{"formula": "Bi2O2Te", "sg": "I4/mmm", "case": "+2.4% biaxial strain in the (100) plane", "xc": "HSE06", "near-Fermi-level density of states (DOS, window half-width ≈ 0.2 eV) [states/eV per atom]": 0.026}
{"formula": "ZnY₃Mg₃Si₂", "sg": "P6̄2m, no. 189", "xc": "PBEsol", "remark": "without LO-TO splitting", "ω_max(Γ) [1/cm]": 304}
{"formula": "Zr2Pt6B", "sg": "Fm-3m", "xc": "PBEsol", "formation energy [eV/atom]": -0.76}
{"formula": "In₂B₃NSb₄", "sg": "R3m, no. 160", "xc": "MACE-MPA-0 (machine-learned potential)", "atomic volume [Å3/atom]": 20.2}
{"formula": "Ni₂Pt₂Fe₃Mn₃", "sg": "P4mm, no. 99", "case": "at 3 GPa", "xc": "PBEsol", "cell parameter a [Å]": 2.702, "cell parameter along the c axis [Å]": 16.50, "D_calc [g cm⁻³]": 11.58, "average distance from each atom to its closest neighbor [Å]": 2.475, "shortest Pt nearest-neighbour distance [Å]": 2.616, "longest center-to-vertex distance in the Pt coordination polyhedron [Å]": 2.702}
{"formula": "AgCrZr₂", "sg": "P4/mmm, no. 123", "case": "-1% biaxial strain in the (001) plane", "xc": "PBEsol", "calculated band-gap energy [eV]": 0.00}
{"formula": "Pb7SnSe8", "sg": "Fm-3m", "case": "-0.5% biaxial strain in the (001) plane", "xc": "HSE06", "D_calc [g cm⁻³]": 7.923, "average distance from each atom to its closest neighbor [Å]": 3.051, "shortest Se nearest-neighbour distance [Å]": 3.029, "longest center-to-vertex distance in the Se coordination polyhedron [Å]": 3.110, "strain component in the direction normal to (001) [%]": 0.102}
{"formula": "VLi₃O₄", "sg": "P2/c, no. 13", "case": "-3% uniaxial strain along [010]", "xc": "PET-MAD-S 1.6+D3(BJ) (machine-learned potential)", "atomic volume [Å3/atom]": 8.1, "lab value": "unstrained VLi3O4 (Pmn21): volume = 10.65 Å³/atom (diffraction)"}
{"formula": "ZrCuLa₃S₇", "sg": "P6₃, no. 173", "case": "+2.4% biaxial strain in the (10-10) plane", "xc": "optPBE-vdW", "calculated minimum vertical band gap [eV]": 1.951}
{"formula": "Sn3CGe2", "sg": "P-4m2", "case": "-0.75% uniaxial strain along [001]", "xc": "HSE06", "calculated band-gap energy [eV]": 0.00}
{"formula": "Ga₂Co₃IrMn₂", "sg": "P4̄m2, no. 115", "xc": "BLYP", "remark": "doubtful: it includes the strain energy of another functional's geometry", "formation energy [eV/atom]": -0.16}
{"formula": "Zr₅Se₄", "sg": "I4/m, no. 87", "xc": "r2SCAN", "D_calc [g cm⁻³]": 6.404, "average distance from each atom to its closest neighbor [Å]": 2.775, "cell parameter a [Å]": 10.46, "cell parameter along the c axis [Å]": 3.661, "mean first-shell distance at the Zr site [Å]": 2.969}
{"formula": "CO2", "sg": "Pbcn", "xc": "SCAN0", "calculated minimum vertical band gap [eV]": 9.399}
{"formula": "Ga₄TeSeS₂", "case": "sheet, -0.75% uniaxial strain along a shortest lattice vector", "xc": "LDA", "remark": "doubtful", "electron affinity [eV]": 4.13}
{"formula": "Ag₂Ba₃Sb₄", "sg": "C2/m, no. 12", "xc": "r2SCAN", "atomic volume [Å3/atom]": 33.6}
{"formula": "SnCo₂Ce₂GeH₂", "sg": "P4mm, no. 99", "xc": "RPA@r2SCAN", "remark": "doubtful: it includes the strain energy of another functional's geometry", "formation energy [eV/atom]": -0.54}
{"formula": "Ga₄Zn₃Sr₂Si", "sg": "P4̄m2, no. 115", "case": "+0.8% biaxial strain in the (001) plane", "xc": "r2SCAN", "mean in-plane stress (negative in compression) [GPa]": 0.835}
{"formula": "NbTaY₂O₈", "sg": "P2, no. 3", "xc": "HSE06", "calculated minimum vertical band gap [eV]": 5.421, "median ħω of optical transitions [eV]": 10.20}
{"formula": "BaSc2Te4O12", "sg": "P-1", "case": "-2.4% uniaxial strain along [100]", "xc": "PBEsol", "median ħω of optical transitions [eV]": 6.782, "strain energy [meV/atom]": 1.976, "axial stress under uniaxial loading (tensile positive) [GPa]": -1.565}
{"formula": "PtCdLa₂O₆", "sg": "R3̄, no. 148", "xc": "r2SCAN", "atomic volume [Å3/atom]": 13.8}
{"formula": "Cd₄Co₃Fe", "sg": "P4/mmm, no. 123", "xc": "PBEsol+SOC", "near-Fermi-level density of states (DOS, window half-width ≈ 0.2 eV) [states/eV per atom]": 1.600, "max. atomic spin moment ms [Bohr magnetons]": 2.593, "largest orbital moment magnitude on any atom [Bohr magnetons]": 0.118}
{"formula": "NiCo₃Zr₄Si₄", "sg": "I4̄2m, no. 121", "case": "+1% biaxial strain in the (001) plane", "xc": "SevenNet-0 (machine-learned potential)", "strain energy [meV/atom]": 2.515, "mean in-plane stress (negative in compression) [GPa]": 2.428}
{"formula": "SrCaOsH6", "sg": "F-43m", "xc": "MACE-MPA-0 (machine-learned potential)", "bulk modulus B0 [GPa]": 60}
{"formula": "Ta3Co7RuAl", "sg": "P3m1", "xc": "HSE06", "calculated band-gap energy [eV]": 0.00}